C6H22Br4N2Sn (space group P-1) by PET-MAD-S 1.6+D3(BJ) (machine-learned potential) -> bulk modulus B 12 GPa
Cd₂SiO₄ (space group #139), constrained to the Ca₂SiO₄ lattice by r²SCAN -> bulk modulus B 192 GPa; vs experiment: Cd2SiO4 (Fddd): bulk modulus = 119.5 GPa (by diffraction, on a single crystal)
Ta₂CoIrSi₂ (space group #115) by SevenNet-0 (machine-learned potential) -> bulk modulus B 199 GPa
BaCu₂O₄ (space group #88) by MACE-MPA-0 (machine-learned potential) -> bulk modulus B 92 GPa
CdCl2 (space group R-3m) by rev-vdW-DF2 -> bulk modulus B 23 GPa
YSiGe (space group #187), P6̄m2 ordered phase, 100% dissimilar pairs by GGA-PBEsol -> bulk modulus B 80 GPa
C₁₄H₈Se₂ (space group #14), constrained to the C₁₄H₈S₂ lattice by r2SCAN+D3(BJ) -> bulk modulus B 18 GPa
HfIrCuIn (space group #216) by optPBE-vdW -> bulk modulus B 155 GPa
PbB₂Te₄ (space group #97) by GGA-PBEsol -> bulk modulus B 38 GPa
Ti₂Nb₃Ru₅ (space group #123) by GGA-PBEsol -> bulk modulus B 247 GPa
Rb3TeO3F3 (space group R3) by SevenNet-l3i5 (machine-learned potential) -> bulk modulus B 30 GPa
HfGeO₄ (space group #65) by SevenNet-0 (machine-learned potential) -> bulk modulus B 206 GPa; vs experiment: HfGeO4 (I41/a): bulk modulus = 242 GPa (high-pressure angle-dispersive powder X-ray diffraction)
Ba4As2S (space group Fd-3m), on the lattice of Ba4P2S by PET-OMAD-S (machine-learned potential) -> bulk modulus B 34 GPa
CrMoS₄Cl (space group #129) by r2SCAN+rVV10 -> bulk modulus B 36 GPa
AuAlGeSe₄ (space group #82) by LDA -> bulk modulus B 47 GPa
Mg₃Cd₂ZnS₆ (space group #156) by GGA-PBEsol -> bulk modulus B 61 GPa
HfScZn₄ (space group #186) by PET-OMAD-S (machine-learned potential) -> bulk modulus B 98 GPa
CsIrS2 (space group P63/mmc) by LDA -> bulk modulus B 86 GPa
SrZnSi (space group #187), constrained to the LaZnSi lattice by r²SCAN -> bulk modulus B 68 GPa
Ti (space group Fm-3m) by r²SCAN -> bulk modulus B 111 GPa; vs experiment: Ti (P63/mmc): bulk modulus = 108 GPa (polycrystal, 293 K)
Nb3Mn2Ag (space group P4/mmm) by PET-OMat-S (machine-learned potential) -> bulk modulus B 163 GPa
CuFe₂Si (space group #225) by GGA-PBEsol -> bulk modulus B 228 GPa
GaAl₄N₂As₃ (space group #119) by r²SCAN -> bulk modulus B 108 GPa
GeHf₅N₈ (space group #216) by GGA-PBEsol -> bulk modulus B 228 GPa
Ca₂Zn₄AlGa₃ (space group #21) by r²SCAN -> bulk modulus B 66 GPa
In₂GaAl₂As₅ (space group #119), constrained to the In₂GaAl₂Sb₅ lattice by PET-OMAD-S (machine-learned potential) -> bulk modulus B 20 GPa
Ta₄Pd (space group #87) by MACE-MPA-0 (machine-learned potential) -> bulk modulus B 218 GPa
Sr₂Mg₂ZnCu₃Si₄ (space group #8) by PET-OMat-S (machine-learned potential) -> bulk modulus B 65 GPa
TaAl₆ (space group #12) by EAM (force field) -> bulk modulus B 74 GPa
NbCu₂ (space group #139), constrained to the MoCu₂ lattice by SG4 -> bulk modulus B 221 GPa
KSnBi (space group #186) by LDA -> bulk modulus B 24 GPa
Fe₃Co₄Sn (space group #123) by PET-OMat-S (machine-learned potential) -> bulk modulus B 161 GPa